Simulation summary

When sodium sulfhydrate (#11) is calculated with DFT-r2SCAN, the atomic volume is 17.0 Å³/atom.
When PtSnS (#29) is calculated with DFT-PBEsol, the atomic volume is 19.0 Å³/atom.
We ran SCAN on B3N2P (#119) and found that its atomic volume is 7.6 Å³/atom.
We ran DFT-HSE06 on Sr2OIBr (#46) (-1.5% biaxial strain in the (100) plane) and found that its atomic volume is 30.1 Å³/atom.
When HfPtZn (Cmcm) is calculated with DFT-HSE06, the atomic volume is 17.2 Å³/atom.
When Ag2GeTe2S (#36) (at 1 GPa) is calculated with DFT-r2SCAN, the atomic volume is 27.4 Å³/atom.
We ran BEEF-vdW on Ag2ZnSiS2Se2 (#42) and found that its atomic volume is 23.6 Å³/atom.
We ran PET-OMAD-S (machine-learned potential) on ordered Ga0.75Al0.25Sb0.25P0.75 (#6) and found that its atomic volume is 22.0 Å³/atom.
When ordered Ga0.75Al0.25N (#160) is calculated with GFN1-xTB (tight binding), the atomic volume is 12.8 Å³/atom.
We ran vdW-DF3-opt1 on InSiTe3 (#148) and found that its atomic volume is 30.6 Å³/atom.
When trilithium arsenide (#223) is calculated with revTPSS, the atomic volume is 14.7 Å³/atom. In the lab, Li3As (P63/mmc) shows a volume of 16.27 Å³/atom (diffraction).
When IrRhZn4Si2 (#187) is calculated with DFT-PBEsol, the atomic volume is 14.4 Å³/atom.
When BaAg2AlSn (#44) is calculated with PET-OMat-S (machine-learned potential), the atomic volume is 26.1 Å³/atom.
We ran PET-OMat-S (machine-learned potential) on ScCu4Ga (F-43m) and found that its atomic volume is 14.0 Å³/atom.
We ran PET-MAD-S 1.6 (machine-learned potential) on ScInGaAl (#47) and found that its atomic volume is 18.8 Å³/atom.
We ran rigid-ion Morse (force field) on aluminum(III) oxide (#160) (+3% biaxial strain in the (0001) plane) and found that its atomic volume is 9.1 Å³/atom. Measurements on unstrained Al2O3 (R-3c) find a volume of 8.50 Å³/atom (diffraction).